{"compound": "Ca2ScVO6", "space_group": "I4/m", "system": "+2% biaxial strain parallel to (001), zero out-of-plane strain", "method": "r2SCAN+rVV10", "conduction-band effective mass [m_0]": 1.04}
{"compound": "In3Sn2", "space_group": "Fmmm", "system": "+0.8% biaxial strain parallel to (001)", "method": "SevenNet-0 (machine-learned potential)", "remark": "doubtful: it relaxed to a cell whose proportions differ from the given one's by over 8%", "mean atomic volume [Å³/atom]": 27.6}
{"compound": "Ga2Al2P3Sb", "space_group": "Pm", "method": "WC", "calculated smallest direct gap [eV]": 0.542}
{"compound": "GeSb2Se2Te2", "system": "sheet, +2.4% in-plane biaxial strain", "method": "DFT (PBEsol)", "remark": "doubtful", "electron affinity [eV]": 4.26}
{"compound": "Pb2Zn3P2O2", "space_group": "I4/mmm", "system": "-2.4% uniaxial strain along [100]", "method": "PET-OMat-S+D3(BJ) (machine-learned potential)", "energy difference ΔE with respect to the unstrained lattice [meV/atom]": 3.214, "longitudinal stress in uniaxial tension (+) or compression (−) [GPa]": -2.656}
{"compound": "MgPbBi2", "space_group": "P4/mmm", "system": "+1.2% biaxial strain parallel to (001)", "method": "DFT (PBEsol)", "out-of-plane strain normal to (001) [%]": -1.070}
{"compound": "Al2NP", "space_group": "R3m", "system": "+1.6% uniaxial strain along [1-100]", "method": "r2SCAN+D3(BJ)-ATM", "mean atomic volume [Å³/atom]": 15.0}
{"compound": "Cd2MoC2", "space_group": "Imm2", "method": "WC", "near-Fermi-level density of states (DOS, window half-width ≈ 0.2 eV) [states/eV per atom]": 0.269}
{"compound": "In3GaP4", "space_group": "Pmm2", "system": "+3% biaxial strain parallel to (001), zero out-of-plane strain", "lab value": "In0.75Ga0.25P (P63mc): band gap = 1.6 eV (nanostructure, 10 K, photoluminescence assigned to band-to-band emission)", "method": "HSE06@PBE", "calculated smallest direct gap [eV]": 1.097}
{"compound": "RhNiAl2", "space_group": "P4/mmm", "method": "MACE-MPA-0 (machine-learned potential)", "mean atomic volume [Å³/atom]": 12.8}
{"compound": "β-indium(II) selenide", "system": "P = 2 GPa", "lab value": "InSe (P63/mmc): band gap = 1.34 eV (as the energy of the lowest free exciton, at 17 K, by optical absorption, on a single crystal)", "method": "PBE+D3(BJ)", "calculated band gap Eg [eV]": 0.53}
{"compound": "Bi2InSbS6", "system": "sheet", "method": "PBE+D4", "remark": "doubtful", "electron affinity [eV]": 5.06}
{"compound": "LaPt2GeSn", "space_group": "Pmm2", "system": "uniaxially strained by -3% along [001]", "method": "DFT (PBEsol)", "near-Fermi-level density of states (DOS, window half-width ≈ 0.2 eV) [states/eV per atom]": 0.564}
{"compound": "Ba2AgSb", "space_group": "Fm-3m", "system": "+0.5% biaxial strain parallel to (110)", "method": "MACE-MPA-0 (machine-learned potential)", "remark": "without LO-TO splitting", "highest Γ-point phonon frequency [cm-1]": 90}
{"compound": "Ga5AlN6", "space_group": "R3", "method": "DFT (PBEsol)", "mean atomic volume [Å³/atom]": 11.2}
{"compound": "Pb2SnO4", "space_group": "P42/mbc", "lab value": "a = 8.738 Å (tetragonal)", "method": "DFT (PBE)", "a-axis length [Å]": 8.924, "lattice parameter c [Å]": 6.481, "ρ [g/cm3]": 7.685, "average nearest-neighbour interatomic distance [Å]": 2.142, "smallest first-neighbour distance of lead [Å]": 2.236, "largest Pb–ligand distance in the first coordination shell [Å]": 2.359}
{"compound": "CaScGaC2", "space_group": "P-4m2", "method": "GW (G0W0 from PBE)", "calculated smallest direct gap [eV]": 1.410}
{"compound": "Ti2GeO3", "space_group": "P-6m2", "method": "DFT (PBEsol)", "near-Fermi-level density of states (DOS, window half-width ≈ 0.2 eV) [states/eV per atom]": 0.655}
{"compound": "AuAg", "space_group": "Pm-3m", "method": "EAM (force field)", "energy per atom referenced to the R-3m structure [meV/atom]": 74.27}
{"compound": "Ag3V5P6", "space_group": "I-43m", "method": "DFT (PBE)", "max. atomic spin moment ms [Bohr magnetons]": 1.740}
{"compound": "TiSi", "space_group": "Cmmm", "system": "-1.5% biaxial strain in the (001) plane", "method": "DFT-LDA", "near-Fermi-level density of states (DOS, window half-width ≈ 0.2 eV) [states/eV per atom]": 0.533, "energy difference ΔE with respect to the unstrained lattice [meV/atom]": 4.729, "mean biaxial stress (tension positive) [GPa]": -3.505}
{"compound": "Cd4HgS5", "space_group": "P3m1", "method": "DFT (PBE)", "remark": "doubtful: it includes the strain energy of another functional's geometry", "enthalpy of formation [eV atom⁻¹]": -0.60}
{"compound": "nickeline (NiAs)", "space_group": "P63/mmc", "system": "at 7.5 GPa", "method": "DFT (PBEsol)", "remark": "without LO-TO splitting", "highest Γ-point phonon frequency [cm-1]": 324}
{"compound": "LaHfNO2", "space_group": "I212121", "lab value": "LaHfNO2 (Pnma): band gap = 3.35 eV", "method": "DFT (PBEsol)", "calculated smallest direct gap [eV]": 2.596}
{"compound": "Ni9Sn2Sb", "space_group": "I4/mmm", "system": "uniaxially strained by -1.5% along [100]", "method": "DFT (PBE)", "mean atomic volume [Å³/atom]": 13.0}
{"compound": "L12 Pt3Ga", "method": "DFT (PBE)", "near-Fermi-level density of states (DOS, window half-width ≈ 0.2 eV) [states/eV per atom]": 0.664, "average band velocity magnitude at EF [10⁵ m/s]": 3.360}
{"compound": "β-trigermanium tetranitride", "method": "HSE06@PBE", "calculated band gap Eg [eV]": 3.86}
{"compound": "TaTi3Zn2Si2", "space_group": "Fmm2", "method": "DFT (PBEsol)", "near-Fermi-level density of states (DOS, window half-width ≈ 0.4 eV) [states/eV per atom]": 0.660}
{"compound": "carborundum", "space_group": "P3m1", "lab value": "SiC (R3m): volume = 10.33 Å³/atom (diffraction)", "method": "GFN1-xTB (tight binding)", "mean atomic volume [Å³/atom]": 11.9}
{"compound": "hafnium(IV) oxide", "space_group": "P4_2/nmc", "system": "P = 3 GPa", "lab value": "HfO2 (P21/c) at ambient pressure: highest zone-centre phonon = 773 cm⁻¹ (Raman scattering)", "method": "DFT-LDA", "remark": "without LO-TO splitting", "highest Γ-point phonon frequency [cm-1]": 696}
{"compound": "titanium(IV) selenide", "system": "sheet, lattice fixed to that of SnSe2", "method": "HSE06 hybrid DFT", "electron affinity [eV]": 5.15}
{"compound": "TaGe2Sb", "space_group": "R3m", "system": "+2% biaxial strain parallel to (0001)", "method": "r2SCAN+rVV10", "mean atomic volume [Å³/atom]": 21.2}